Computed values

According to optB88-vdW, Nb₅ZrN₆ [C2/m, No. 12] (remark: doubtful: it includes the strain energy of another functional's geometry) has an energy of formation of -1.28 eV/atom.

According to GGA-PBEsol, ReWS₃Se [P3m1, No. 156] has a density of states within about 0.2 eV of the Fermi level of 0.597 states/eV per atom and a largest spin moment on one atom of 0.001 μB.

According to HSE, AlIn₃Sb₂As₂ [C2, No. 5] (-0.8% (100) biaxial strain) has a computed band gap of 0.64 eV.

At the GGA-PBEsol level, VNb₃C₂N₂ [Cm, No. 8] (uniaxial strain ε = +2% along [001]) shows a volume of 10.5 Å³/atom.

At the GGA-PBEsol level, Mo3Ir [Pmm2] shows a density of states within about 0.2 eV of the Fermi level of 1.042 states/eV per atom and a mean Fermi velocity of 3.605 10⁵ m/s.

At the r²SCAN level, tantalum digermanide [I4/mmm, No. 139] shows a volume of 16.1 Å³/atom. In experiments on TaGe2 (P6222), the volume is 15.79 Å³/atom (diffraction).

At the PBE+D3(BJ) level, InGaNAs [R3m] shows a computed band gap of 0.00 eV.

According to MS2, InBaCsP₂ [P-4m2, No. 115] (lattice fixed to that of RbBaInP₂) has a computed smallest direct gap of 0.746 eV.

At the LDA level, AlB7N8 [P-6m2] (at 3 GPa) shows a computed band gap of 1.92 eV.

According to LAK, Mn4SeTe3 [P4mm] (on the lattice of Fe4SeTe3) has a density of states within about 0.2 eV of the Fermi level of 0.893 states/eV per atom, a spin polarisation near the Fermi level of -46.31 % and a largest spin moment on one atom of 2.698 μB.

According to HSE06@PBE, ordered SnS₀.₅Se₁.₅ [P3m1, No. 156] has a computed band gap of 1.14 eV.

According to GGA-PBEsol, aluminium [Im-3m, No. 229] has a volume of 16.6 Å³/atom. Measurements on Al (Fm-3m) find a volume of 16.41 Å³/atom (diffraction).

At the rigid-ion Morse (force field) level, ZrMg₂SiO₆ [R3, No. 146] shows a shear modulus (Hill average) of 74.04 GPa, a Young's modulus (Hill average) of 192.2 GPa, an elastic constant C11 of 331.8 GPa, an elastic constant C12 of 143.6 GPa, an elastic constant C13 of 74.25 GPa and an elastic constant C33 of 226.0 GPa.

At the GGA-PBEsol level, BiScO3 [R3c] (at 5 GPa) shows a volume of 12.9 Å³/atom. As measured, BiScO3 (C2) at ambient pressure has a volume of 13.73 Å³/atom (diffraction).

According to PET-OMat-S (machine-learned potential), ordered AlSb₀.₂₅As₀.₇₅ [Pmm2, No. 25] (remark: without LO-TO splitting) has a top optical phonon of 365 cm-1.

At the GGA-PBEsol level, Co₃Mo [Pm-3m, No. 221] (lattice fixed to that of TaCo₃) shows a mean distance to the nearest neighbour of 2.537 Å and a mean distance from the Mo site to its 12 nearest neighbours of 2.537 Å.